Calculated properties

According to PBEsol, CuBiPI (R3m) has a V/N of 25.0 Å3/atom.
According to SevenNet-l3i5 (machine-learned potential), Al2Zr5C3 (R-3m) has a V/N of 16.7 Å3/atom.
According to r2SCAN+D3(BJ), SnPbP2 (R3m) ((0001) in-plane biaxial strain of +3%) has a V/N of 32.2 Å3/atom.
At the PET-MAD-S 1.6 (machine-learned potential) level, TiCoSi4 (F222) (at 20 GPa) shows a V/N of 11.4 Å3/atom.
According to SevenNet-0 (machine-learned potential), SnZrHf2O8 (Pmm2) has a V/N of 11.6 Å3/atom.
At the PBE level, MoZrN2 (R-3m) (+3% uniaxial deformation along [1-100]) shows a V/N of 11.2 Å3/atom.
At the PBEsol level, NbTaAgLiO6 (R3) shows a V/N of 11.4 Å3/atom.
According to PBE+U, CrHfBa2O6 (I4/mmm) has a V/N of 13.5 Å3/atom.
At the PBEsol level, Al4Ni3Pt (Pm) (+1% uniaxial deformation along [010]) shows a V/N of 12.7 Å3/atom.
At the SevenNet-l3i5 (machine-learned potential) level, NbMnLiO4 (P4_322) shows a V/N of 12.1 Å3/atom.
At the PBE level, SbGaAs2 (P-4m2) shows a V/N of 29.0 Å3/atom.
According to LDA, gamma-Zn3P2O8 has a V/N of 11.6 Å3/atom. Experiment gives Zn3P2O8 (C2/c) a volume of 12.80 Å³/atom (diffraction).
According to LDA, Sn2TiSe6 (R-3) ((0001) in-plane biaxial strain of -1%) has a V/N of 22.9 Å3/atom.
According to MACE-MPA-0+D3(BJ) (machine-learned potential), GaIn2BiO6 (R3) has a V/N of 12.7 Å3/atom.
According to PET-OMat-S (machine-learned potential), ErS (F-43m) ((001) in-plane biaxial strain of -2.25%) has a V/N of 27.3 Å3/atom. As measured, unstrained ErS (Fm-3m) has a volume of 20.15 Å³/atom (diffraction).
According to r2SCAN, Mg5PbS3Se3 (Cm) has a V/N of 26.1 Å3/atom.
According to r2SCAN, Cd3SSeTe (P3m1) has a V/N of 29.6 Å3/atom.
At the r2SCAN level, cubic FeS2 shows a V/N of 13.1 Å3/atom. When FeS2 (Pa-3) is measured, the volume is 13.25 Å³/atom (diffraction).
According to optB88-vdW, K2BrCl (P4/mmm) has a V/N of 28.6 Å3/atom.
According to optB88-vdW, AlInSbAs (Pmm2) has a V/N of 30.0 Å3/atom.
According to PBEsol, NbHfNO3 (P2_1) ((001) in-plane biaxial strain of -1.5%) has a V/N of 10.8 Å3/atom.
At the MACE-MPA-0 (machine-learned potential) level, Ru6GeSi2 (P-62m) shows a V/N of 13.9 Å3/atom.
According to PET-MAD-S 1.6 (machine-learned potential), NbW4MoC6 (P-6m2) (-2% biaxial strain in the (0001) plane) has a V/N of 10.4 Å3/atom.
According to PBE, SnSiO4 (Cmmm) (-1% uniaxial deformation along [001]) has a V/N of 10.2 Å3/atom.